Computed values

[DFT-LDA] Cr₃WHf₂ (R-3m, No. 166): enthalpy of formation = -0.11 eV atom⁻¹
[TM] Ga₃NiSc₃Si₂ (P31m, No. 157), neutral Ni on the Si site (NiSi), 27 atoms per supercell: DOS within ~0.4 eV of EF = 0.402 states/eV per atom
[HSE06 hybrid DFT] Zn₂Au₂LaBa (P-3m1, No. 164): DOS within ~0.4 eV of EF = 0.613 states/eV per atom
[r2SCAN meta-GGA] CoAgCu5 (I4mm), neutral Ag vacancy, 35-atom cell: average nearest-neighbor outward relaxation at the defect site = -0.082 Å, largest host-atom relaxation distance = 0.281 Å
[HSE06 hybrid DFT] Tl₂KBr₃ (C2/m, No. 12), Cl-for-Br substitution (ClBr) (site 2 of 2), 1 of 15 replaced: energy of substitution = -0.21 eV
[rMS-RPBEl] double perovskite CoCa₂TeO₆: magnetic moment per atom = 0.30 μ_B/atom
[r2SCAN meta-GGA] AgMnSe2 (P-3m1), (10-10) surface, 13.0 Å film: magnetic moment per atom = 1.00 μ_B/atom
[mBEEF] FeCa₆N₅ (P6₃/mcm, No. 193), neutral Cu in an interstitial position (Cuᵢ), 24 atoms per supercell: DOS within ~0.4 eV of EF = 0.184 states/eV per atom, spin polarisation in the vicinity of the Fermi level = 87.71 %, total spin moment ms of the cell = 5 μB, largest on-site spin moment = 2.041 μB
[DFT-LDA] PbFeO₃ (R-3, No. 148): DOS within ~0.2 eV of EF = 0.614 states/eV per atom, spin polarisation in the vicinity of the Fermi level = -99.99 %, largest on-site spin moment = 1.649 μB; vs experiment: PbFeO3 (charge-ordered orthorhombic perovskite superstructure, Cmcm): ordered moment = 3.8 μB (for Fe, 2 K, neutron powder diffraction)
[DFT-LDA] InCeLaGe₂ (Cmmm, No. 65): magnetic moment per atom = 0.10 μ_B/atom
[PET-OMat-S (machine-learned potential)] CoAl5 (I4/mcm), neutral Al vacancy (2-fold site), 24-atom cell, Co-rich: formation energy E_f = 1.36 eV
[r2SCAN+SOC] Rb (I4/mmm, No. 139): volume = 94.9 Å^3/atom; vs experiment: Rb (Im-3m): volume = 88.14 Å³/atom (77 K, diffraction)
[HSE06 hybrid DFT] RuSrO₃ (C222₁, No. 20), neutral vacant Sr site (VSr) (5-fold site), 40 atoms per supercell: DOS within ~0.4 eV of EF = 0.323 states/eV per atom
[DFT (PBEsol)] BaSc2ZrO6 (Pmn21), Y substituting for Ba, 1 in 4: total spin moment ms of the cell = 1 μB, largest on-site spin moment = 0.180 μB
[DFT (PBEsol)] RhMnBaP₂ (I-4m2, No. 119), neutral vacant Ba site (VBa), 25-atom supercell, referenced to the pure elements: formation energy E_f = 3.31 eV
[PBE0] CuC₂N₃ (Cmcm, No. 63): calculated largest energy gap near the Fermi level = 4.119 eV, calculated energy gap between occupied and unoccupied states = 4.119 eV
[DFT (PBEsol)] Fe2PdNi6 (C2/m): min. optical phonon freq. at Γ (imag. as negative) = 117.8 cm^-1
[optB86b-vdW] Sc₅GeS₄ (110) surface (I4/m, No. 87), film thickness 11.7 Å (remark: doubtful: it includes the strain energy of another functional's geometry): E_surf = 1.10 J m-2
[r2SCAN meta-GGA] MgCu2SnTe4 (P-42m), neutral Cu vacancy, 32-atom cell, from the pure elements: formation energy E_f = 0.55 eV
[HSE06 hybrid DFT] Bi₂Pd₉Pt (P4/mmm, No. 123), neutral vacant Pd site (VPd) (site 3 of 4), 24 atoms per supercell: DOS within ~0.4 eV of EF = 0.538 states/eV per atom
[rev-vdW-DF2] NaN3 (R-3m), (10-10) surface, 6.3 Å film: IP = 5.30 eV
[PET-MAD-S 1.6 (machine-learned potential)] CuAu₃Hf₂ (P4mm, No. 99) (remark: without LO-TO splitting): highest Γ-point phonon frequency = 171 cm^-1
[r2SCAN+rVV10] ordered GeSb₂Se₁.₅Te₂.₅ (R3m, No. 160): B0 = 35 GPa
[r2SCAN+rVV10] ScYAs₂O₈ (I-4m2, No. 119), neutral vacant As site (VAs) (site 1 of 2), 36 atoms per supercell: total spin moment ms of the cell = 5 μB, largest on-site spin moment = 1.102 μB